DFT results

stibiocolumbite (NbO4Sb); RPBE; mean atomic volume 14.9 Å³/atom; vs observed: volume = 13.47 Å³/atom (diffraction)
Al20LaV2 in Fd-3m, cubic; rVV10; mean atomic volume 16.9 Å³/atom; vs observed: volume = 16.99 Å³/atom (293 K, diffraction)
BiClO2Pb in Cmcm, orthorhombic; r²SCAN+rVV10; mean atomic volume 19.3 Å³/atom; vs observed: volume = 19.49 Å³/atom (diffraction)
orthorhombic silver sulphate; revTPSS; mean atomic volume 13.8 Å³/atom; vs observed: volume = 13.40 Å³/atom (diffraction)